First-principles data

Compound & Space group & System & Method & Atomic volume [Å³/atom] & measured \\
\hline
CO$_{2}$ (carbon dioxide) & Fd-3m & - & MACE-MPA-0+D3(BJ) (machine-learned potential) & 10.3 & CO2 (Pa-3): volume = 14.82 Å³/atom (150 K, diffraction) \\
Al4AsSb3 & Amm2 & - & PBEsol & 27.7 & - \\
bcc thallium & - & - & rev-vdW-DF2 & 30.5 & volume = 29.25 Å³/atom (diffraction) \\
Ba$_{2}$SrZr$_{3}$O$_{9}$ & Amm2 & - & PBE & 14.9 & - \\
PdSb2 & Pa-3 & - & PBE & 23.5 & volume = 22.45 Å³/atom (diffraction) \\
AgCrS2 & R3m & spins alternating (10-10) planes & PBEsol & 17.1 & AgCrS2 (R3m): volume = 17.93 Å³/atom (4 K, diffraction) \\
beta-silicon nitride & - & uniaxial strain ∥ [1-100]: -3% & CHGNet 0.3.0 (machine-learned potential) & 10.5 & unstrained Si3N4 (P63/m): volume = 10.39 Å³/atom (200 K, diffraction) \\
cubic tin telluride & - & - & PBE & 32.7 & volume = 31.55 Å³/atom (diffraction) \\
Ni$_{3}$Ag$_{3}$Sn$_{2}$ & P4mm & under 6 GPa pressure & MACE-MPA-0 (machine-learned potential) & 15.3 & - \\
HfVS$_{4}$ & C2/m & AFM, alternating (001) planes & PBE+D3(BJ) & 18.8 & - \\
LiLu4AlSe8 & F-43m & -2.4% biaxial strain in the (110) plane & PBEsol & 24.6 & - \\
MgLa$_{6}$Ga & P4/mmm & - & PET-OMAD-S (machine-learned potential) & 30.1 & - \\